Calculated properties

Compound	Symmetry	System	experiment	Method	Remark	Calculated E_g [eV]
Cd2SeS	C2/m	-	-	DFT-PBEsol	-	0.00
Ir-Ni compound Ir₅Ni	P4/mmm, no. 123	+2% biaxial strain parallel to (110)	-	BEEF-vdW	-	0.00
Cs2BaCd2Se4	C2/m	-	-	DFT-HSE06	-	2.38
Ba-Zn-Ga compound BaZnGa	P6₃/mmc, no. 194	-	-	HSEsol	-	0.00
Li₃RhO₄ (lithium rhodium oxide)	Cmmm, no. 65	(010)-plane biaxial strain: +2%, cell clamped out of plane	-	revPBE0	-	3.03
YHf₂B₆ (yttrium hafnium boride)	P6/mmm, no. 191	-	-	DFT-HSE06	-	0.00
chalcopyrite MgSiP₂	-	uniaxial strain ε = +1% along [100]	unstrained MgSiP2 (chalcopyrite, I-42d): band gap = 2.34 eV (UV-vis-NIR transmittance)	DFT-HSE06	-	1.97
V₂SiO₅	I4₁/amd, no. 141	uniaxial strain ε = -1.5% along [001]	-	DFT-HSE06	-	2.28
CdSiN2	I-42d	-	-	HISS+SOC	-	3.76
Mn₃GaN (manganese gallium nitride)	Pm3̄m, no. 221	-	-	DFT-HSE06	-	0.00
MgCd3In2Bi2	Fmmm	-	-	DFT-r2SCAN	-	0.00
rhombohedral Al₄C₃	-	uniaxial strain ε = -4.5% along [11̄00]	unstrained Al4C3 (R-3m): band gap = 3.0 eV (approximate value)	WC	-	0.67
Sc3Sb2Se	P-3m1	-	-	WC	-	0.00
NaCoO2	P4/nmm	-	-	DFT-r2SCAN	not the ground state	0.76
Si	C2/m, no. 12	at 2 GPa	Si (cubic, Fd-3m) at ambient pressure: band gap = 1.12 eV (298 K)	ωB97X	-	5.27
Mn₂GeSe₄	Cmmm, no. 65	lattice fixed to that of Mn₂SnSe₄	-	TM	-	0.00